When GaAlAsSb (space group P3m1, no. 156) (in the unit cell of GaAlPSb) is calculated with HSE06@PBE, the calculated bandgap is 0.96 eV. We ran PBE on Zr2N2S (space group P63/mmc) and found that its calculated bandgap is 0.61 eV. Experimentally, Zr2N2S (P63/mmc) has an optical gap of 2.9 eV (film, nanostructure, 99 nm, ellipsometry). We ran PBE on the cesium oxide CsO (space group Immm, no. 71) (pressurized to 1 GPa) and found that its lattice parameter a is 4.335 Å, its lattice parameter b is 6.460 Å, its unit-cell edge length c is 7.551 Å, its volumetric mass density is 4.677 g/cm^3, its average distance from each atom to its closest neighbor is 2.235 Å and its shortest Cs–X distance (X in the first shell) is 2.956 Å. In experiments on CsO (Immm) at ambient pressure, the density is 4.74 g/cm³ (powder, X-ray density). In experiments on CsO (Immm), a = 4.322, b = 6.43, c = 7.517 Å (diffraction, on the paper's own axes). When Ni is calculated with PBE, the net spin moment is 0.66 μB per atom. As measured, it has a saturation moment per atom of 0.6 μB (bulk value). We ran PBE on the magnesium zinc oxide Mg₃ZnO₄ (space group Pm-3m, no. 221) and found that its B0 is 154 GPa. When Cd4ZnO5 (space group R-3m) is calculated with PBEsol, the lattice parameter a is 3.259 Å, the unit-cell edge length c is 40.27 Å, the volumetric mass density is 8.000 g/cm^3, the average distance from each atom to its closest neighbor is 2.295 Å, the shortest Zn–X distance (X in the first shell) is 2.194 Å and the distance from zinc to the furthest atom in its first coordination sphere is 2.194 Å. We ran RPBE on Al₄P₃N (space group P-43m, no. 215) and found that its calculated bandgap is 0.60 eV. We ran SevenNet-0 (machine-learned potential) on the hafnium niobium oxide HfNbO₄ (space group P2₁/c, no. 14) (remark: without LO-TO splitting) and found that its top zone-centre optical mode is 611 cm⁻¹. When GeSi₂N₄ (space group P2₁/m, no. 11) is calculated with GFN1-xTB (tight binding), the electron effective mass m* is 0.98 m_0. We ran HSE06 on Cs₂SnGeBr₃Cl₃ (space group Pmmm, no. 47) ((001) biaxial strain, ε = +3%) and found that its calculated Eg^dir is 0.746 eV. We ran PBEsol on In₄As₃Sb (space group Cm, no. 8) and found that its mean distance d_avg of the 4 nearest atoms from the In site is 2.686 Å. We ran PBEsol on Hf₂GeSiO₈ (space group I-4, no. 82) and found that its electron effective mass m* is 1.29 m_0. We ran r2SCAN+D4 on orthorhombic SiS2 (space group Ibam) and found that its reciprocal of the direction-averaged inverse hole effective mass is 1.599 m_0. When the niobium sulfide Nb₂S₅ (space group I4/mmm, no. 139) (pressurized to 6 GPa) is calculated with PBEsol, the D(E) averaged from about 0.2 eV below to about 0.2 eV above EF is 0.382 states/eV per atom. We ran PBEsol on the Li-Ca-Ag-Al compound LiCaAgAl (space group F-43m, no. 216) (pressurized to 10 GPa) and found that its lowest optical phonon frequency at Γ (imaginary shown as negative) is 160.1 cm⁻¹. When cubic perovskite BaTiO₃ is calculated with LDA, the atomic volume is 12.3 Å3/atom. In the lab, it shows a volume of 13.14 Å³/atom (298 K, diffraction). We ran GLLB-SC on SnSiO₄ (space group P2₁, no. 4) ((010) biaxial strain, ε = -1%) (remark: doubtful: the k-points may have missed a band edge, or a crossing of bands) and found that its calculated bandgap is 5.13 eV. When zinc-blende AlAs (space group F-43m) is calculated with HSE06@PBE, the calculated Eg^dir is 2.770 eV. As measured, AlAs (F-43m) has a smallest direct gap of 2.9 eV (300 K). When the Ru-Al compound Ru₂Al₉ (space group P2₁/c, no. 14) is calculated with PBE, the B0 is 99 GPa. When the tin copper oxide Sn₃CuO₄ (space group P4mm, no. 99) ((100) biaxial strain, ε = -0.8%) is calculated with PBE+D3(BJ), the atomic volume is 16.7 Å3/atom. We ran rev-vdW-DF2 on Sc₂Ge₂Te₅ (space group P-3m1, no. 164) (-1.2% uniaxial deformation along [11-20]) and found that its calculated Eg^dir is 0.737 eV. We ran MACE-MPA-0 (machine-learned potential) on the barium zirconium tin oxide Ba₃ZrSn₂O₉ (space group P4/mmm, no. 123) and found that its B0 is 137 GPa. We ran PBE on K2SnF6 (space group P-3) (remark: doubtful) and found that its reciprocal of the direction-averaged inverse hole effective mass is 6.490 m_0. We ran r²SCAN on layered hexagonal AlN (space group P6₃/mmc, no. 194) and found that its total (electronic + ionic) dielectric constant is 20.2. In experiments on AlN (P63mc), the static permittivity is 8.9. We ran PBE on K2PbSnCl6 (space group P4/mmm) and found that its reciprocal of the direction-averaged inverse hole effective mass is 0.143 m_0. When IrSi2 (space group Fm-3m) (+1.2% uniaxial strain along [001]) is calculated with PBEsol, the atomic volume is 15.3 Å3/atom. We ran r²SCAN on orthorhombic perovskite RbNbO₃ and found that its calculated Eg^dir is 3.337 eV. We ran r²SCAN on In (space group I4₁/amd, no. 141) and found that its D(E) averaged from about 0.2 eV below to about 0.2 eV above EF is 0.538 states/eV per atom. We ran LDA on LiAsF6 (space group R-3) (-3% uniaxial strain along [11-20]) and found that its calculated bandgap is 4.74 eV. We ran PBE+D3 on β-Si₃N₄ ((11-20) biaxial strain, ε = +2.25%) and found that its electron effective mass m* is 0.50 m_0. In the lab, Si3N4 (amorphous) shows an electron mass of 0.5 m_e (film, approximate value). We ran PBE on β-Hf and found that its atomic volume is 22.3 Å3/atom. Experimentally, Hf (P63/mmc) has a volume of 22.38 Å³/atom (diffraction). We ran rev-vdW-DF2 on CdZn3S4 (space group P4mm) and found that its volumetric mass density is 4.291 g/cm^3, its average distance from each atom to its closest neighbor is 2.447 Å, its lattice parameter a is 6.725 Å, its unit-cell edge length c is 3.738 Å and its mean distance d_avg of the 4 nearest atoms from the Zn site is 2.394 Å.